Q: What does DFT (PBEsol) give for CaCu5-type Co5La [P6/mmm] (uniaxial strain ∥ [1-100]: -1.5%, transverse dimensions constant)?
A: The net magnetic moment is 1.11 μB per atom.
Measurements on unstrained Co5La (P6/mmm) find a saturation moment per atom of 1.22 μB.

Task: estimate the DFT (PBE) result for Al2LaO6Y [R32].
Answer: lowest optical phonon at the zone centre (negative if imaginary) -83.76 cm⁻¹, mean electronic relative permittivity 4.462, long-wavelength refractive index (mean over directions) 2.112 and birefringence (extraordinary less ordinary index) -0.036

Task: estimate the DFT (PBE) result for a 2D sheet of GeSe2Sn.
Answer: hole mass (harmonic mean over directions) 0.138 m_e

Task: estimate the DFT (r2SCAN) result for AlIn3N4 [Pm] (biaxially strained by +1.5% in the (001) plane).
Answer: volume 14.4 Å³ per atom

Q: What does GLLB-SC give for Al3AsGaSb3 [Cm] (biaxially strained by -1% in the (100) plane)?
A: The mean electron effective mass is 0.10 electron masses.

Task: estimate the LAK result for CaPbHfTiO6 [Pm] (at 12 GPa) (remark: doubtful: the cells may differ in a second way, such as a distortion that only some of them made, so their differences needn't come from the stated change).
Answer: calculated smallest direct gap 3.108 eV

Task: estimate the SCAN result for HfO6Pb2Zr [Fm-3m].
Answer: volume 14.0 Å³ per atom

Q: What does DFT (r2SCAN) give for Ag [Fm-3m]?
A: The volume is 17.3 Å³ per atom.
As measured, it has a volume of 17.05 Å³/atom (293 K, diffraction).

Task: estimate the PET-OMat-S (machine-learned potential) result for Ga2InP2Sb [I-4m2].
Answer: formation energy -0.22 eV per atom

Q: What does PBE+SOC give for fcc nickel?
A: The net magnetic moment is 0.62 μB per atom.
Measurements on it find a saturation moment per atom of 0.61 μB (fcc, 298 K).

Task: estimate the SevenNet-0 (machine-learned potential) result for B2CoFe [Amm2] (under uniaxial strain of +2% in the [100] direction).
Answer: volume 7.9 Å³ per atom

Q: What does revTPSS give for Ge5PbSi4 [I-4m2] (biaxially strained by -1% in the (001) plane)?
A: The density of states within about 0.2 eV of the Fermi level is 0.083 states/eV per atom.

Q: What does HSE06+D3(BJ) give for Al2BGaN4 [P-6m2] (under 2 GPa)?
A: The calculated band gap is 3.15 eV.

Task: estimate the AM05 result for AgNi4Zr [F-43m].
Answer: density of states within about 0.2 eV of the Fermi level 0.660 states/eV per atom

Task: estimate the DFT (PBEsol) result for AlGa2InO6 [R3] (uniaxial strain ∥ [0001]: +1.5%, transverse dimensions constant) (remark: doubtful).
Answer: hole mass (harmonic mean over directions) 1.436 m_e

Q: What does GFN1-xTB (tight binding) give for rhombohedral graphite (carbon) (initial space group C2/m)?
A: The volume is 8.5 Å³ per atom.
In the lab, C (R-3m) shows a volume of 8.74 Å³/atom (diffraction).

Task: estimate the DFT (PBEsol) result for manganese tetraboride (MnB4) [Immm] (NM calculation).
Answer: density of states within about 0.4 eV of the Fermi level 0.306 states/eV per atom and energy relative to the ferromagnetic start 36.33 meV per Mn atom

Task: estimate the DFT (PBEsol) result for tetragonal strontium tin oxide [I4/mcm].
Answer: lattice constant a 5.661 Å, lattice constant c 8.242 Å, density 6.396 g/cm³ and mean distance to the nearest neighbour 2.159 Å
When SrSnO3 (perovskite, Pnma) is measured, the density is 6.434 g/cm³ (from unit-cell volume).

Q: What does DFT (r2SCAN) give for a 2D sheet of SSe3SnTi (uniaxial strain of +2% parallel to the shortest primitive vector)?
A: The density of states within about 0.2 eV of the Fermi level is 0.182 states/eV per atom, the energy relative to the unstrained cell is 2.277 meV/atom and the uniaxial stress, positive in tension is 1.032 N/m.

Q: What does DFT (LDA) give for Ba3Al2Si2 [Immm] (-0.5% biaxial strain in the (001) plane)?
A: The density of states within about 0.2 eV of the Fermi level is 0.492 states/eV per atom.

Task: estimate the SevenNet-0 (machine-learned potential) result for GeNi2Pt2Si3 [Pm] (biaxially strained by +0.8% in the (001) plane).
Answer: energy relative to the unstrained cell 0.881 meV/atom and mean in-plane stress, positive in tension 1.239 GPa

Q: What does DFT (r2SCAN) give for CuO2Ti [R3m]?
A: The volume is 10.1 Å³ per atom.

Q: What does DFT (PBEsol) give for Al2NiRu [Cmmm] (under uniaxial strain of +3% in the [100] direction)?
A: The volume is 12.7 Å³ per atom.

Task: estimate the WC result for CoGeNiSi [Pm] (under uniaxial strain of +2% in the [001] direction).
Answer: calculated band gap 0.00 eV